DFT results

DFT (r2SCAN) gives tetragonal Cr1 Ni5 (space group P4/mmm) (remark: without LO-TO splitting) a top zone-centre optical mode of 296 cm^-1.

DFT (r2SCAN) gives rhombohedral Ba1 Cl1 Sb1 Sr1 (space group R3m) (remark: without LO-TO splitting) a top zone-centre optical mode of 132 cm^-1.

r²SCAN+D3(BJ) predicts that trigonal Pt1 Se1 Te1 (space group P-3m1) (uniaxial strain ε = -1.5% along [1-100]) (remark: without LO-TO splitting) has a top zone-centre optical mode of 211 cm^-1.

DFT (PBEsol) predicts that monoclinic C1 O8 Si3 (space group C2) (remark: without LO-TO splitting) has a top zone-centre optical mode of 1195 cm^-1.

DFT (r2SCAN) gives rhombohedral Al3 Sc2 Zn1 (space group R-3m) (remark: without LO-TO splitting) a top zone-centre optical mode of 452 cm^-1.

DFT (r2SCAN) predicts that triclinic O1 S7 Si4 (space group P1) (constrained to the Ge4S7O lattice) (remark: without LO-TO splitting) has a top zone-centre optical mode of 992 cm^-1.

DFT (PBEsol) predicts that triclinic B3 Rb1 S5 (space group P1) (constrained to the KB3S5 lattice) (remark: without LO-TO splitting) has a top zone-centre optical mode of 963 cm^-1.

MACE-MPA-0 (machine-learned potential) predicts that orthorhombic B2 Fe1 Mn1 (space group Amm2) ((001) in-plane biaxial strain of +4.5%) (remark: without LO-TO splitting) has a top zone-centre optical mode of 629 cm^-1.

Stillinger-Weber (force field) gives Cd3Zn2Te5 (space group R3m) (+1.5% uniaxial strain along [11-20]) (remark: without LO-TO splitting) a top zone-centre optical mode of 265 cm^-1.

hybrid DFT (HSE06) gives BaNi2Si2N (space group I4/mmm) (remark: without LO-TO splitting) a top zone-centre optical mode of 915 cm^-1.

DFT (r2SCAN) gives trigonal Al1 As2 Ga5 N4 (space group P3m1) (constrained to the Ga5AlN4P2 lattice) (remark: without LO-TO splitting) a top zone-centre optical mode of 677 cm^-1.

DFT-LDA gives RbAgBr2 (space group R-3m) (remark: without LO-TO splitting) a top zone-centre optical mode of 130 cm^-1.

DFT (PBEsol) predicts that KCuO2 (space group Cmcm) (remark: without LO-TO splitting) has a top zone-centre optical mode of 666 cm^-1.

DFT (PBEsol) gives Rb2Te5 (space group C2/m) (remark: without LO-TO splitting) a top zone-centre optical mode of 148 cm^-1.

DFT (PBEsol) gives orthorhombic Hf1 O2 (space group Pca21) (remark: without LO-TO splitting) a top zone-centre optical mode of 726 cm^-1. As measured, Hf1 O2 (P21/c) has a highest zone-centre phonon of 773 cm⁻¹ (Raman scattering).

rVV10 gives tetragonal P1 Si1 Te2 Zr2 (space group P-4m2) (remark: without LO-TO splitting) a top zone-centre optical mode of 354 cm^-1.

DFT (PBEsol) gives InGaAs2 (space group I-42d) (remark: without LO-TO splitting) a top zone-centre optical mode of 255 cm^-1.

EAM (force field) gives monoclinic Au5 Ta1 (space group C2/m) (remark: doubtful: it relaxed to a cell whose proportions differ from the given one's by over 8%; without LO-TO splitting) a top zone-centre optical mode of 126 cm^-1.

DFT (PBEsol) gives rhombohedral Cd2 Hg2 Se5 Zn1 (space group R3m) (remark: without LO-TO splitting) a top zone-centre optical mode of 216 cm^-1.

DFT (r2SCAN) gives trigonal As1 Ga5 In1 P5 (space group P3m1) (remark: without LO-TO splitting) a top zone-centre optical mode of 387 cm^-1.

DFT (PBEsol) predicts that monoclinic In1 K1 S1 (space group P21/m) ((001) in-plane biaxial strain of +3%) (remark: without LO-TO splitting) has a top zone-centre optical mode of 221 cm^-1.

DFT-LDA predicts that 1T-SiTe2 (space group P-3m1) (+2% uniaxial strain along [11-20]) (remark: without LO-TO splitting) has a top zone-centre optical mode of 302 cm^-1.

DFT (r2SCAN) gives tetragonal Au2 Re1 Ti3 (space group P4/mmm) (remark: without LO-TO splitting) a top zone-centre optical mode of 301 cm^-1.

MACE-MPA-0 (machine-learned potential) predicts that SrAlGaB2O7 (space group R3) (-1.5% biaxial strain in the (0001) plane) (remark: without LO-TO splitting) has a top zone-centre optical mode of 1254 cm^-1.

MACE-MPA-0 (machine-learned potential) predicts that L21 HfCo2Ga (uniaxial strain ε = -1% along [111]) (remark: without LO-TO splitting) has a top zone-centre optical mode of 211 cm^-1.

DFT (PBEsol) predicts that VP4 (space group C2/c) (-2.4% biaxial strain in the (100) plane) (remark: without LO-TO splitting) has a top zone-centre optical mode of 519 cm^-1.

MACE-MPA-0 (machine-learned potential) predicts that rhombohedral Ti2 W3 (space group R-3m) ((0001) in-plane biaxial strain of +3%) (remark: without LO-TO splitting) has a top zone-centre optical mode of 260 cm^-1.

DFT (r2SCAN) predicts that Rb5AuI4 (space group I4/mmm) (+0.5% biaxial strain in the (001) plane) (remark: without LO-TO splitting) has a top zone-centre optical mode of 92 cm^-1.

DFT (PBEsol) predicts that orthorhombic Hg1 Mg1 Te2 (space group Pmn21) (at a pressure of 2 GPa) (remark: without LO-TO splitting) has a top zone-centre optical mode of 277 cm^-1.

PET-OMat-S (machine-learned potential) gives hexagonal N1 V3 (space group P6322) (constrained to the Fe3N lattice) (remark: without LO-TO splitting) a top zone-centre optical mode of 789 cm^-1.

DFT (PBEsol) gives IrCu3 (space group Pmm2) (remark: without LO-TO splitting) a top zone-centre optical mode of 261 cm^-1.

PET-OMat-S+D3(BJ) (machine-learned potential) gives orthorhombic As2 Te3 (space group Pnma) (remark: without LO-TO splitting) a top zone-centre optical mode of 205 cm^-1. Experimentally, As2 Te3 (alpha, monoclinic, C2/m) has a highest zone-centre phonon of 200 cm⁻¹ (powder, 300 K, Raman spectroscopy).